We ran r2SCAN+rVV10 on SiB2CS2 (No. 160) and found that its net moment is 0.0 μB per atom.

We ran r2SCAN on a (310)-oriented surface of Zr4Ru intermetallic (No. 87) and found that its surface energy is 1.8 J/m².

We ran r2SCAN+rVV10 on chalcopyrite ZnGeAs2 and found that its computed band gap is 0.6 eV. In experiments on it, the band gap is 1.15 eV.

We ran HSE06 on NbO5As (No. 85) and found that its net moment is 0.0 μB per atom.